Simulation summary

* Cu2Sb-type MnAlGe (space group P4/nmm), -1% equibiaxial strain in (110): HSE (remark: doubtful) average volume per atom 16.3 Å³/atom; vs measured: unstrained MnAlGe (P4/nmm): volume = 15.15 Å³/atom (diffraction)
* Fe₄Al₃Si (space group P4/mmm): HISS average volume per atom 11.2 Å³/atom
* CaCuGaAl2 (space group I4mm): MS2 average volume per atom 18.5 Å³/atom
* Al₂S₂Se (space group C2/m): r2SCAN+D3(BJ) E_form -1.17 eV per atom
* MgGeP₂ (space group P4̄m2), -0.5% [100] uniaxial strain: HSE03 average volume per atom 21.9 Å³/atom
* ZrNiSi (space group P63mc), on the lattice of TiNiSi: GGA-PBEsol calculated VBM–CBM gap 0.00 eV
* MgZn3O4 (space group I4/mmm): r²SCAN average volume per atom 9.7 Å³/atom
* ZrIrAuIn (space group F4̄3m): optB86b-vdW calculated VBM–CBM gap 0.00 eV
* InAlP2 (space group I-42d), +1.5% biaxial strain in the (001) plane: LDA (remark: without LO-TO splitting) ω_max(Γ) 436 cm⁻¹
* CuGeF6 (space group P-1): HSE average volume per atom 12.6 Å³/atom
* Pt₄Si₃Ge (space group Pm), -3% [001] uniaxial strain: HISS+SOC DOS near EF (about ±0.2 eV) 0.180 states/eV per atom, ΔE vs. the undeformed cell 8.828 meV/atom, longitudinal stress in uniaxial tension (+) or compression (−) -6.334 GPa
* Ta₄Mo (space group R3̄m): MACE-MPA-0 (machine-learned potential) Hill shear modulus 55.08 GPa, VRH-averaged elastic modulus E 152.7 GPa, C11 290.1 GPa, C12 182.9 GPa, C13 192.5 GPa, C33 300.8 GPa
* YZrP (space group Fmmm): GGA-PBEsol average volume per atom 20.1 Å³/atom
* CdHg₂Zn₂S₅ (space group R3m): r2SCAN+D3(BJ) average volume per atom 22.8 Å³/atom
* MgZn₃S₂Se₂ (space group R3̄m): HSE average volume per atom 17.9 Å³/atom
* Au₄Sn₃ (space group I4/mmm): GGA-PBEsol (remark: without LO-TO splitting) ω_max(Γ) 122 cm⁻¹
* Au2Ga2SeS3 (space group Cm): r2SCAN+D3(BJ) calculated VBM–CBM gap 1.95 eV
* Ni2In-type MnCoGe, +1.6% equibiaxial strain in (101̄0): PET-OMat-S (machine-learned potential) average volume per atom 12.6 Å³/atom
* MgHgZn₂Se₄ (space group P4̄m2), (001) in-plane biaxial strain of -4.5%, no out-of-plane cell relaxation: PBEsol+D3(BJ) calculated minimum direct energy gap 0.995 eV
* HfTaNb₂C₂ (space group P3m1): r²SCAN DOS near EF (about ±0.2 eV) 0.575 states/eV per atom, intraband plasma frequency ωp (isotropic average) 3.372 eV, unscreened plasma energy in the basal plane 3.364 eV, ωp ∥ c 3.388 eV, ρ × λ (directional average) 14.32 10⁻¹⁶ Ω m², resistivity–mean free path product in the basal plane 14.65 10⁻¹⁶ Ω m²
* ZnGeAs2 (space group I-42d), on the lattice of ZnGeP2: HSE calculated minimum direct energy gap 1.555 eV; vs measured: unstrained ZnGeAs2 (chalcopyrite, I-42d): band gap = 1.15 eV (at Γ)
* Ga2Al2BAs5 (space group R3m): r²SCAN average volume per atom 21.1 Å³/atom
* MgB2Se2S2 (space group Cm): r²SCAN static dielectric constant κ 9.5
* W₃Zn₂CdGe₆ (space group Fmmm): HSE E_form 0.53 eV per atom